CuO (space group R3m) by rVV10 => calculated band gap E$_{g}$ 0.00 eV
Zn$_{2}$Mg$_{4}$S$_{4}$TeSe (space group Cm, #8), sheared by +4.5% between the [001] and [010] axes by TASK => calculated E$_{g}$^dir 4.453 eV
Cu$_{2}$Au$_{4}$Sc$_{2}$B (space group I4/mmm, #139) by HSE => calculated band gap E$_{g}$ 0.00 eV
Al$_{3}$NP$_{2}$ (space group P3m1, #156), under 5 GPa pressure by r²SCAN => atomic volume 16.1 A^3/atom
Y2ScInN4 (space group I4/mmm), at 9 GPa by PBEsol on HSE06 bands with spin–orbit coupling => electron mobility (directional average, 300 K) 318.9 cm2/V·s, electron mobility (⊥ c, 300 K) 414.5 cm2/V·s, c-axis electron mobility at 300 K 127.9 cm2/V·s, isotropically averaged hole mobility (T = 300 K) 110.5 cm2/V·s, basal-plane μ$_{p}$ at 300 K 157.5 cm2/V·s, 300 K hole mobility along the crystallographic c axis 16.60 cm2/V·s
titanium monoboride (space group P2$_{1}$/m, #11) by HSE => near-Fermi-level density of states (DOS, window half-width ≈ 0.4 eV) 0.357 states/eV per atom, highest zone-center phonon frequency of the computed cell 770.7 cm⁻¹
CrB-type CoY by SevenNet-l3i5 (machine-learned potential) => lowest optical phonon frequency at Γ (imaginary shown as negative) 85.71 cm⁻¹
Mg2Cd2BeTe5 (space group R3m) by GGA-PBEsol => elastic constant C$_{13}$ 28.68 GPa, elastic constant C$_{33}$ 75.13 GPa, elastic constant C$_{44}$ 11.91 GPa, Hill-averaged Poisson ratio 0.347, v$_{L}$ (polycrystal) 3.511 km/s, aggregate shear-wave velocity V$_{S}$ 1.699 km/s
LaIBr2 (space group Cmc21), +2% uniaxial strain along [100], other dimensions held by r2SCAN+D3(BJ) => calculated band gap E$_{g}$ 3.04 eV
3R-tungsten disulphide, sheared by +3% between the [1-100] and [11-20] axes by r2SCAN+D3(BJ) (remark: doubtful: two programs disagree under rev-vdW-DF2) => c-axis lattice thermal conductivity at 300 K 3.388 W m-1 K-1 [lab value: unstrained WS2 (P63/mmc): thermal conductivity = 2.9 W/(m K) (along c, 295 K, frequency-domain thermoreflectance)]
CrBaF$_{6}$ (space group R-3, #148) by GGA-PBEsol => ΔE$_{f}$ -3.04 eV per atom
Bi$_{4}$CaSrO$_{8}$ (space group Cm, #8), under biaxial strain of -1.2% in the (100) plane by r2SCAN+D3(BJ) => longest O bond length in the first coordination shell 2.248 Å, strain perpendicular to the (100) plane 0.713 %
CdSiN2 (space group I-42d), -1.5% biaxial strain in the (001) plane by vdW-DF2 => atomic volume 12.5 A^3/atom
Sn$_{2}$CdBeSbAs$_{3}$ (space group Cm, #8), under biaxial strain of -1.2% in the (001) plane by SevenNet-0 (machine-learned potential) => atomic volume 27.2 A^3/atom
rock-salt TlBr (space group Fm-3m) by GGA-PBEsol => total (electronic + ionic) dielectric constant 18.6 [lab value: TlBr (B2, Pm-3m): static permittivity = 30 (at 0.5 to 1 MHz)]
ZrRu2Ge (space group P4/mmm) by PET-OMAD-S (machine-learned potential) (remark: without LO-TO splitting) => maximum zone-center phonon frequency (no LO-TO splitting) 249 cm⁻¹
In$_{3}$RuFe$_{2}$ (space group P4/mmm, #123) by HSEsol (remark: doubtful: the cell isn't fully relaxed) => calculated band gap E$_{g}$ 0.00 eV
OsLuSi$_{3}$ (space group I4mm, #107) by r²SCAN => lowest optical phonon frequency at Γ (imaginary shown as negative) 90.10 cm⁻¹
CuRh$_{3}$ (space group P4/mmm, #123) by GGA-PBEsol => elastic constant C$_{33}$ 317.9 GPa, elastic constant C$_{44}$ 163.8 GPa, Hill-averaged Poisson ratio 0.284, v$_{L}$ (polycrystal) 5.965 km/s, aggregate shear-wave velocity V$_{S}$ 3.278 km/s, elastic Debye temperature θ$_{D}$ 462.0 K
boron nitride (space group F-43m, #216), under biaxial strain of +1% in the (111) plane by GGA-PBEsol => strain energy per atom 3.701 meV atom⁻¹, avg. in-plane stress (+ = tension) 10.13 GPa
TeICl (space group P1, #1) by optPBE-vdW (remark: without LO-TO splitting) => maximum zone-center phonon frequency (no LO-TO splitting) 311 cm⁻¹
SnCd$_{4}$Te$_{5}$ (space group R3m, #160), in the unit cell of Cd$_{4}$ZnTe$_{5}$ by HSE => mean nearest-neighbour (NN) spacing 2.784 Å, ⟨d⟩ from the Sn site to its 4 NNs 3.008 Å
Pt6Ge2S (space group P-62m) by MS-PBEl => near-Fermi-level density of states (DOS, window half-width ≈ 0.2 eV) 0.312 states/eV per atom
ZnO2 (space group Pa-3), +1% biaxial strain in the (110) plane by r2SCAN+D4 => atomic volume 9.7 A^3/atom